Calculated properties

In the lab, CuCl (F-43m) shows a bulk modulus of 38.1 GPa (powder, high-pressure neutron diffraction). At the PBEsol level, nantokite (copper(I) chloride) (initialized as B3 (zinc blende)) shows a bulk modulus B of 63 GPa.

At the GFN1-xTB (tight binding) level, Al3PAs2 (P63mc, no. 186) shows a bulk modulus B of 68 GPa.

At the PBE level, PtAu (Pm-3m) shows a bulk modulus B of 182 GPa.

At the SevenNet-l3i5 (machine-learned potential) level, ordered Mg0.75Zn0.25Se (Cm, no. 8) shows a bulk modulus B of 47 GPa.

At the SevenNet-0 (machine-learned potential) level, FeCoPtRh (Pmmm) shows a bulk modulus B of 165 GPa.

When SiO2 (amorphous) is measured, the bulk modulus is 38 GPa (293 K). At the rigid-ion Morse (force field) level, SiO2 (R32) shows a bulk modulus B of 65 GPa.

According to PBE, titanium monosilicide (TiSi) (Cmmm, no. 65) has a bulk modulus B of 130 GPa.

In experiments on HfN (Fm-3m), the bulk modulus is 306 GPa (rock salt, from single-crystal elastic constants). According to PBEsol, rocksalt hafnium nitride has a bulk modulus B of 291 GPa.

According to SevenNet-l3i5 (machine-learned potential), Ti6BiSb (P-6m2, no. 187) has a bulk modulus B of 114 GPa.

According to vdW-DF-cx, HfTe2 (P-3m1) has a bulk modulus B of 36 GPa.

According to PET-OMat-S (machine-learned potential), Hf5C2N3 (I4/mmm, no. 139) has a bulk modulus B of 242 GPa.

At the GFN1-xTB (tight binding) level, CSi2 (P-3m1) (remark: doubtful: it relaxed to a cell whose proportions differ from the given one's by over 8%) shows a bulk modulus B of 135 GPa.

At the PET-MAD-S 1.6 (machine-learned potential) level, Hf3Zr3CN5 (Cm, no. 8) shows a bulk modulus B of 239 GPa.

At the BLYP level, Al4P3As (R3m) shows a bulk modulus B of 70 GPa.

According to PET-MAD-S 1.6 (machine-learned potential), ordered Sn0.0625Ge0.5625Si0.375 (P3m1, no. 156) has a bulk modulus B of 71 GPa.

According to PET-OMAD-S (machine-learned potential), Nb3VC2N2 (R3m, no. 160) has a bulk modulus B of 288 GPa.

At the PET-OMat-S (machine-learned potential) level, AgCu3Ni2Sn2 (R3m, no. 160) shows a bulk modulus B of 120 GPa.

According to PET-OMAD-S (machine-learned potential), HfGeCSi (P3m1, no. 156) has a bulk modulus B of 107 GPa.

According to PET-OMat-S (machine-learned potential), Pt2GaAl2 (P3m1, no. 156) has a bulk modulus B of 145 GPa.

According to PET-OMat-S (machine-learned potential), ordered In0.875Al0.125P (P-42m, no. 111) has a bulk modulus B of 61 GPa.

At the PET-MAD-S 1.6 (machine-learned potential) level, MgCu3S3Se (Pm, no. 6) shows a bulk modulus B of 74 GPa.

At the PET-OMAD-S (machine-learned potential) level, Si7C3 (R3m, no. 160) shows a bulk modulus B of 124 GPa.

According to PBE+D3(BJ), W2Mo2Se7Te (P3m1) has a bulk modulus B of 56 GPa.

At the PET-OMat-S (machine-learned potential) level, ZrMo3Fe3Ge6 (Cmm2) (remark: not the ground state) shows a bulk modulus B of 158 GPa.